Calculated properties

Formula & Space group & System & Functional & Volume [Å³/atom] & expt. \\
\hline
In$_{3}$GaN$_{3}$As & P3m1 & - & SCAN & 17.0 & - \\
Ba2AuO2F & R-3m & - & PBEsol+D3 & 21.7 & - \\
BeMg3SeTeS2 & Cm & uniaxial [010] strain of +0.8% & PBEsol & 23.5 & - \\
AgNiTe & P4/nmm & - & HSE06 & 18.5 & - \\
MoGeO$_{2}$ & C2/m & -1% (010) biaxial strain & LDA & 11.3 & - \\
AlW$_{2}$C & P6$_{3}$/mmc & -2.25% (10$\bar{1}$0) biaxial strain & r2SCAN+D3(BJ) & 12.7 & - \\
GaAgZr$_{2}$ & Fm$\bar{3}$m & - & rMS-RPBEl & 19.5 & - \\
Cu$_{2}$LiP$_{2}$ & I4/mmm & - & PBEsol & 13.9 & volume = 14.43 Å³/atom (diffraction) \\